DFT results

Formula, Space group, System, Functional, Remark, Result, measured
trimagnesium dinitride (Mg3N2), Ia-3, "Cd_Mg defect, substituted fraction x = 1/24", HSE06 hybrid DFT, -, lattice constant a 9.956 Å; mean distance from the doped site to its 4 nearest neighbours 2.275 Å; change in volume per atom 1.119 %, -
Au2CuZrTe4, Fmm2, -, r2SCAN meta-GGA, "doubtful: the k-mesh, or the interpolation on it, may be too coarse", lattice constant a 8.831 Å; lattice constant b 8.875 Å, -
NiPt2Fe, P4/mmm, "Co_Fe defect, substituted fraction x = 1/8", r2SCAN meta-GGA, -, lattice constant a 3.860 Å; lattice constant c 3.624 Å; mean distance from the doped site to its 12 nearest neighbours 2.681 Å; change in volume per atom -0.228 %, -
In7P4AsSb2, Cm, -, r2SCAN meta-GGA, -, lattice constant a 18.80 Å; lattice constant b 4.326 Å; lattice constant c 10.59 Å, -
zinc-blende magnesium selenide, -, "Cr_Mg defect, 6.25% Cr-doped", r2SCAN meta-GGA, -, lattice constant a 5.942 Å; mean distance from the doped site to its 4 nearest neighbours 2.546 Å; change in volume per atom -0.245 %, -
Cs6AlSb3, P21/m, "Sn substituting for Sb (8-fold site), 1 in 12", HSE06 hybrid DFT, -, lattice constant a 11.09 Å; lattice constant b 6.585 Å; lattice constant c 12.86 Å; mean distance from the doped site to its nearest neighbour 2.655 Å; change in volume per atom 0.660 %, -
M'-type lutetium orthotantalate, -, "Ce_Lu defect, substituted fraction x = 1/4", GGA-PBEsol, -, lattice constant a 5.092 Å; lattice constant b 5.437 Å; lattice constant c 5.272 Å; mean distance from the doped site to its 8 nearest neighbours 2.413 Å; change in volume per atom 2.945 %, -
NbTi3Zr3N7, Cm, "H_N defect (site 1 of 7), substituted fraction x = 1/21", r2SCAN meta-GGA, -, lattice constant a 10.35 Å; lattice constant b 3.130 Å; lattice constant c 9.388 Å; mean distance from the doped site to its 6 nearest neighbours 2.281 Å; change in volume per atom -0.022 %, -
eta-trimanganese dinitride, I4/mmm, -, r2SCAN meta-GGA, not the ground state, lattice constant a 2.930 Å; lattice constant c 12.06 Å; density 6.184 g/cm³; mean distance to the nearest neighbour 1.994 Å; shortest distance between two atoms 1.942 Å, "a = 2.974, c = 12.126 Å (tetragonal)"
GeS2, P42/nmc, "Bi substituting for Ge, 1 in 8", r²SCAN+D3(BJ), -, lattice constant a 3.501 Å; lattice constant c 11.35 Å; mean distance from the doped site to its 4 nearest neighbours 2.603 Å; change in volume per atom 4.329 %, -
Ba2GeP2, P21/c, "Sn_Ge defect, substituted fraction x = 1/8", HSE06 hybrid DFT, -, lattice constant a 8.631 Å; lattice constant b 9.590 Å; lattice constant c 7.554 Å; mean distance from the doped site to its 3 nearest neighbours 2.517 Å; change in volume per atom 0.959 %, -
TiTa4W5, P4/mmm, -, r2SCAN meta-GGA, -, lattice constant a 3.218 Å; lattice constant c 16.04 Å; density 16.90 g/cm³; mean distance to the nearest neighbour 2.781 Å; shortest distance between two atoms 2.765 Å, -
chromium tetraboride (CrB4), Immm, -, r2SCAN meta-GGA, -, lattice constant a 2.848 Å; lattice constant b 4.733 Å; lattice constant c 5.461 Å; density 4.297 g/cm³; mean distance to the nearest neighbour 1.796 Å; mean distance from Cr to its 12 nearest neighbours 2.162 Å, "a = 2.872, b = 4.748, c = 5.486 Å (293 K, diffraction, on the paper's own axes); CrB4 (orthorhombic, Pnnm): density 4.25 g/cm³"
Rb2TlInI4, P2/m, "Se substituting for I (next to 2 In, 3 Rb and 1 Tl), 1 in 16", HSE06 hybrid DFT, -, lattice constant a 8.830 Å; lattice constant b 5.134 Å; lattice constant c 8.830 Å; mean distance from the doped site to its 6 nearest neighbours 3.400 Å; change in volume per atom -1.805 %, -
SrH12O6Cl2, P321, "Se_Cl defect, substituted fraction x = 1/4", HSE06 hybrid DFT, -, lattice constant a 8.097 Å; lattice constant c 4.185 Å; mean distance from the doped site to its 6 nearest neighbours 2.374 Å; change in volume per atom 2.476 %, -
Cu3Ni4Pd, P2/c, -, r2SCAN meta-GGA, -, lattice constant a 4.352 Å; lattice constant b 5.131 Å; lattice constant c 8.375 Å, -
K₅AuBi₂, "R3̄m, No. 166", "Rb-on-K substitution (next to 6 Bi and 8 K), 1/20 substitution", HSE06 hybrid DFT, -, lattice constant a 6.072 Å; lattice constant c 29.59 Å; mean distance from the doped site to its 14 nearest neighbours 3.978 Å; change in volume per atom 0.490 %, -
Al9Cu2Pt4, P-1, "Mn_Cu defect, substituted fraction x = 1/4", r2SCAN meta-GGA, -, lattice constant a 4.189 Å; lattice constant b 6.620 Å; lattice constant c 8.847 Å; mean distance from the doped site to its 11 nearest neighbours 2.574 Å; change in volume per atom -0.234 %, -
delta-Ni2Al3, -, "Ge_Ni defect, substituted fraction x = 1/12", r2SCAN meta-GGA, -, lattice constant a 4.044 Å; lattice constant c 4.870 Å; mean distance from the doped site to its 11 nearest neighbours 2.633 Å; change in volume per atom 2.063 %, -
AuPd2Zr, I4/mmm, "Cu_Pd defect, substituted fraction x = 1/16", r2SCAN meta-GGA, -, lattice constant a 4.046 Å; lattice constant c 8.138 Å; mean distance from the doped site to its 12 nearest neighbours 2.847 Å; change in volume per atom -0.369 %, -
CuLuAs2, P4/nmm, "Au_Cu defect, substituted fraction x = 1/8", r2SCAN meta-GGA, -, lattice constant a 3.842 Å; lattice constant c 9.818 Å; mean distance from the doped site to its 8 nearest neighbours 2.686 Å; change in volume per atom 1.275 %, -
zircon-type lutetium vanadate, -, "P_O defect, substituted fraction x = 1/24", HSE06 hybrid DFT, -, lattice constant a 7.128 Å; lattice constant c 6.262 Å; mean distance from the doped site to its nearest neighbour 2.105 Å; change in volume per atom 3.494 %, -
Al2Ta3C, P4132, "In_Al defect, substituted fraction x = 1/8", r2SCAN meta-GGA, -, lattice constant a 7.086 Å; mean distance from the doped site to its 12 nearest neighbours 2.917 Å; change in volume per atom 1.177 %, -
SnPbTe2, R-3m, -, r2SCAN meta-GGA, -, lattice constant a 4.561 Å; lattice constant c 44.77 Å; density 7.177 g/cm³; mean distance to the nearest neighbour 3.217 Å; shortest distance between two atoms 3.192 Å, -
SnNa2I4, Cmmm, -, GGA-PBEsol, -, lattice constant a 9.042 Å; lattice constant b 12.81 Å; lattice constant c 4.495 Å; density 4.287 g/cm³; mean distance to the nearest neighbour 3.174 Å; mean distance from I to its 4 nearest neighbours 3.185 Å, -
NiTaSi, P-62m, "As_Si defect (next to 3 Ni and 6 Ta), 16.7% As-doped", r2SCAN meta-GGA, -, lattice constant a 6.157 Å; lattice constant c 3.686 Å; mean distance from the doped site to its 9 nearest neighbours 2.569 Å; change in volume per atom 0.858 %, -
Al5InN5P, P3m1, -, r2SCAN meta-GGA, -, lattice constant a 3.276 Å; lattice constant c 16.31 Å, -
Ga2SSeTe, Cc, -, r2SCAN meta-GGA, -, lattice constant a 11.81 Å; lattice constant b 6.962 Å; lattice constant c 7.678 Å, -
CrB-type nickel monoboride, -, "C_B defect, 25% C-doped", r2SCAN meta-GGA, -, lattice constant a 3.101 Å; lattice constant b 7.173 Å; lattice constant c 2.860 Å; mean distance from the doped site to its 2 nearest neighbours 1.580 Å; change in volume per atom 0.664 %, -
AlB2-type magnesium diboride, P6/mmm, "Ru_Mg defect, substituted fraction x = 1/18", r2SCAN meta-GGA, -, lattice constant a 3.055 Å; lattice constant c 3.499 Å; mean distance from the doped site to its 12 nearest neighbours 2.447 Å; change in volume per atom -1.229 %, -
YIn2SnSe4, P2/m, "Sb substituting for Sn, 1 in 4", r2SCAN meta-GGA, -, lattice constant a 7.408 Å; lattice constant b 4.159 Å; lattice constant c 7.591 Å; mean distance from the doped site to its 6 nearest neighbours 2.953 Å; change in volume per atom 1.152 %, -
AgRhP2O8, C2/m, -, GGA-PBEsol, -, lattice constant a 8.010 Å; lattice constant b 5.194 Å; lattice constant c 6.966 Å, -